| formula | space group | system | observed | theory | remark | result |
|---|---|---|---|---|---|---|
| MgO2 | Pbca, no. 61 | - | MgO2 (Pa-3): formation enthalpy = -148.9 kcal/mol (298 K) | r2SCAN meta-GGA | - | ΔHf -1.85 eV per atom |
| Si4ON4 | Pmc2_1, no. 26 | - | - | r2SCAN meta-GGA | - | modulus of elasticity in shear 97 GPa; Young's modulus 249 GPa |
| KPtBi | P-6m2 | - | - | r²SCAN+rVV10 | - | modulus of elasticity in shear 11 GPa; Young's modulus 30 GPa |
| Y3C2 | P-3m1, no. 164 | - | - | phonons alone in PBEsol, at 300 K | - | electron mean free path at 300 K 7.1 nm |
| MgCdS2 | P3m1 | temperature: 300 | - | Boltzmann equation in r²SCAN+rVV10 | - | directionally averaged lattice thermal conductivity κL at 300 K from the r2SCAN phonon BTE 8.01 W/m-K; vdW-corrected r2SCAN phonon thermal conductivity κph in the direction of poorest heat conduction at 300 K 2.55 W/m-K; lattice thermal conductivity anisotropy κ_max/κ_min at 300 K (dispersion-corrected r2SCAN) 4.2; r2SCAN+vdW average phonon linewidth-to-frequency ratio at 300 K 1.0 %; relative coherence contribution to the lattice thermal conductivity at 300 K (BTE, r2SCAN) 2.01 % |
| Hg3CuPd5 | P6_3/mcm, no. 193 | - | - | r2SCAN meta-GGA | - | modulus of elasticity in shear 26 GPa; Young's modulus 74 GPa |
| Bi2BaKO6 | Fm-3m, no. 225 | - | - | r2SCAN meta-GGA | - | magnetization M 0.00 μB per atom |
| BaSrSn | Pnma | - | - | r2SCAN meta-GGA | - | ΔHf -0.79 eV per atom |
| Zn3Pr4Si5 | P-6m2, no. 187 | - | - | r2SCAN meta-GGA | - | bulk modulus 89 GPa |
| Cs2WO6Se | Pnma, no. 62 | - | - | HSE06 hybrid DFT | - | ΔHf -1.77 eV per atom |
| BeZn2Si3N6 | Pna2_1, no. 33 | - | - | r²SCAN with the gap of HSE06, with independent particles | - | maximum principal long-wavelength index of refraction 2.09; single-oscillator energy E0 10.5 eV |
| GeO2(11-20) slab | P-62c, no. 190 | - | - | r2SCAN meta-GGA | - | surface energy σ 1.00 J m⁻² |
| SnInThSb | P2_1/m, no. 11 | - | - | r2SCAN meta-GGA | - | modulus of elasticity in shear 35 GPa; Young's modulus 90 GPa |
| BiSn2Te3 | Cmcm | (041) surface | - | r²SCAN+rVV10 | - | work function 4.10 eV |
| Sm3LiSiSe3S4 | P6_3, no. 173 | carriers: holes, per-atom: 0.1 | - | r2SCAN meta-GGA | - | r2SCAN superconducting transition temperature at a doping of 0.1 holes per atom 2.5 K; superconducting critical temperature Tc at a hole doping of 0.1 per atom (anisotropic theory, r2SCAN) 2.6 K; λ (r2SCAN, 0.1 holes/atom) 0.55; Allen–Dynes log-average phonon frequency (0.1 holes/atom, r2SCAN) 14.1 meV |
| Sn2Rb6O7(101) slab | P2_1, no. 4 | - | - | r2SCAN meta-GGA | - | surface energy σ 0.29 J m⁻² |
| alpha-alane (AlH3) | - | - | bulk modulus = 40 GPa (synchrotron powder XRD under pressure) | r2SCAN meta-GGA | - | bulk modulus 38 GPa |
| GaNi4Zr4Ge2As(105) slab | I-42m, no. 121 | no spin | - | r2SCAN meta-GGA | may be polar | surface energy σ 2.25 J m⁻² |
| Ti3Se4 | P6_3/m, no. 176 | - | - | r²SCAN+D4, from the optical spectrum | - | plasma frequency ωp of the free electrons 1.63 eV |
| Hf4Na2Cs2Ge3O16 | Cmm2, no. 35 | - | - | r²SCANh | - | magnetization M 0.00 μB per atom |
| BeMg2S3 | Imm2, no. 44 | - | - | r2SCAN meta-GGA | - | density 2.16 g/cm³; E_hull (compound itself excluded from the hull) 77 meV/atom; energy of cohesion 4.13 eV per atom |
| Be2Si2C3(001) slab | P4_2/nmc, no. 137 | - | - | r2SCAN meta-GGA | - | E_vac − E_VBM 3.28 eV |
| TaBi7H2 | P-3 | - | - | r²SCAN, intrinsic part, bands filled at 300 K | - | intrinsic spin Hall conductivity calculated with r²SCAN 758 ħ/e S/cm; collinear spin Hall conductivity from r2SCAN with spins parallel to the spin current 201 ħ/e S/cm |
| V4P3N | P63/mmc | - | - | r2SCAN meta-GGA | - | ΔHf -0.95 eV per atom |